{"formula": "MnTaSe5", "sg": "P21/m", "case": "FM", "xc": "PBEsol+SOC", "D(E) averaged from about 0.4 eV below to about 0.4 eV above E_F [states/eV per atom]": 0.367, "largest atomic spin magnetic moment [μ_B]": 3.453, "magnitude of the largest atomic orbital magnetic moment [μ_B]": 0.027}
{"formula": "rock-salt CdS", "sg": "Fm-3m", "case": "-4.5% biaxial strain in the (110) plane", "lab value": "unstrained CdS (P63mc): band gap = 2.42 eV (bulk)", "xc": "HSE06 hybrid DFT", "computed direct gap E_g,dir [eV]": 2.586, "strain energy per atom [meV/atom]": 39.35, "mean in-plane normal stress in the tension-positive convention [GPa]": -6.958}
{"formula": "Ir3Ag2Co2", "sg": "Cm", "case": "(001) biaxial strain, ε = +1.6%", "xc": "HSE06 hybrid DFT", "remark": "doubtful: it relaxed to a cell whose proportions differ from the given one's by over 8%", "computed energy band gap [eV]": 0.00}
{"formula": "FeNaP", "sg": "P4/nmm", "xc": "r2SCAN meta-GGA", "volume [A^3/atom]": 15.7}
{"formula": "PdBaS3", "sg": "P63/mmc", "xc": "GGA-PBEsol", "volume [A^3/atom]": 22.1}
{"formula": "UOS", "sg": "P4/nmm", "xc": "r2SCAN meta-GGA", "remark": "doubtful", "single-crystal elastic constant C13 [GPa]": 103.3, "single-crystal elastic constant C33 [GPa]": 188.5, "single-crystal elastic constant C44 [GPa]": 71.13, "Poisson's ratio ν_H in the Hill approximation": 0.293, "isotropic aggregate V_P [km/s]": 4.950, "polycrystalline transverse sound velocity [km/s]": 2.679}
{"formula": "C5FeS5", "sg": "C2/c", "case": "under 4 GPa pressure", "xc": "HSE12", "m_e* [m0]": 3.29}
{"formula": "SrCu3", "sg": "R-3m", "xc": "PBEsol+SOC", "D(E) averaged from about 0.2 eV below to about 0.2 eV above E_F [states/eV per atom]": 0.393}
{"formula": "Co2Y4Mg3", "sg": "P2/m", "case": "uniaxial strain ε = -1.5% along [100]", "xc": "SevenNet-0 (machine-learned potential)", "volume [A^3/atom]": 23.9}
{"formula": "Ir3Fe2", "sg": "C2/m", "case": "all spins aligned parallel", "xc": "HSEsol", "computed energy band gap [eV]": 0.00}
{"formula": "AlIrTiCa", "sg": "P4/nmm", "xc": "GGA-PBEsol", "volume [A^3/atom]": 17.0}
{"formula": "Pt3Co3MoTi", "sg": "P-4m2", "xc": "GGA-PBEsol", "volume [A^3/atom]": 13.2}
{"formula": "BeCdSiO4", "sg": "I-4", "xc": "GGA-PBEsol", "ΔH_f [eV atom⁻¹]": -2.39}
{"formula": "bcc uranium", "lab value": "volume = 22.22 Å³/atom (diffraction)", "xc": "GGA-PBEsol", "volume [A^3/atom]": 19.2}
{"formula": "Hf3Sc5O8", "sg": "R-3m", "xc": "GGA-PBEsol", "ΔH_f [eV atom⁻¹]": -2.72}
{"formula": "Co2Pu", "sg": "Fd-3m", "xc": "DFT-LDA", "remark": "doubtful", "D(E) averaged from about 0.2 eV below to about 0.2 eV above E_F [states/eV per atom]": 2.312, "spin polarisation of the electronic states near the Fermi level [%]": 68.94, "largest atomic spin magnetic moment [μ_B]": 4.099}